DFT results

Task: estimate the DFT-PBEsol result for orthorhombic NbVN₂ (niobium vanadium nitride) (Imm2, no. 44) (+1.2% uniaxial strain along [001]) (remark: doubtful).
Answer: electron-phonon resistivity at 300 K 29.1 uOhm cm

Task: estimate the DFT-r2SCAN result for W2IrNiCu2Al2 (P-4m2).
Answer: density 12.30 g/cm^3, average distance from each atom to its closest neighbor 2.580 Å, lattice parameter along the a axis 4.085 Å, c-axis lattice parameter 6.468 Å and average distance from the W site to its 14 nearest neighbors 2.776 Å

Task: estimate the HISS result for rhombohedral Al₄As₄InP (R3m, no. 160).
Answer: theoretical minimum direct band gap 2.275 eV

Task: estimate the WC result for hexagonal LuCuSi (lutetium copper silicide) (P6₃mc, no. 186) (+3% biaxial strain in the (0001) plane).
Answer: mean atomic volume 17.3 Å3/atom
In the lab, unstrained LuCuSi (P63/mmc) shows a volume of 17.33 Å³/atom (diffraction).

Q: What does TM give for La2CuPtAu2Ge4 (C222)?
A: The DOS near EF (about ±0.4 eV) is 0.345 states/eV per atom.

Q: What does optB88-vdW give for RbLiAg2Te2 (P-3m1)?
A: The hole conductivity effective mass (directional harmonic mean) is 0.225 m₀.

Q: What does DFT-PBEsol give for ZnGaAlS4 (I-4)?
A: The mean atomic volume is 20.4 Å3/atom.

Task: estimate the DFT (LDA) result for In2B2P3As (R3m).
Answer: formation energy 0.16 eV per atom

Q: What does DFT-HSE06 give for monoclinic ClN₂Sr₂ (C2/c, no. 15)?
A: The lowest q = 0 optical phonon frequency ν_opt (minus sign if imaginary) is 83.83 cm^-1.

Task: estimate the DFT-PBEsol result for cubic Y₂PtPd intermetallic (Fm3̄m, no. 225).
Answer: mean atomic volume 20.6 Å3/atom

Task: estimate the PET-MAD-S 1.6 (machine-learned potential) result for trigonal Cl₆LiRbTe (P312, no. 149).
Answer: lowest q = 0 optical phonon frequency ν_opt (minus sign if imaginary) 50.26 cm^-1

Task: estimate the DFT-r2SCAN result for orthorhombic RbAg₂Cl₃ (rubidium silver chloride) (Immm, no. 71).
Answer: mean atomic volume 26.7 Å3/atom

Q: What does DFT-PBEsol give for tetragonal ZnGa₂Se₄ (zinc gallium selenide) (P4̄2m, no. 111)?
A: The lowest q = 0 optical phonon frequency ν_opt (minus sign if imaginary) is 72.70 cm^-1, the κl,avg (300 K) is 8.836 W m⁻¹ K⁻¹, the lattice thermal conductivity perpendicular to the c axis at room temperature is 9.696 W m⁻¹ K⁻¹, the κL,c(300 K) is 7.116 W m⁻¹ K⁻¹ and the directionally averaged lattice thermal conductivity at room temperature without isotope scattering is 9.196 W m⁻¹ K⁻¹.

Q: What does DD-r2SCANH give for In3AlP4 (R3m)?
A: The theoretical minimum direct band gap is 2.033 eV.
When In3AlP4 (alloy, P63mc) is measured, the band gap is 2.05 eV (nanostructure, 300 K, cathodoluminescence).

Task: estimate the DFT (LDA) result for cubic NbCo₂ intermetallic (Fd3̄m, no. 227).
Answer: DOS near EF (about ±0.4 eV) 1.526 states/eV per atom

Task: estimate the vdW-DF-cx result for monoclinic Rb₂LaYTe₄ (rubidium lanthanum yttrium telluride) (P2/m, no. 10).
Answer: hole conductivity effective mass (directional harmonic mean) 0.395 m₀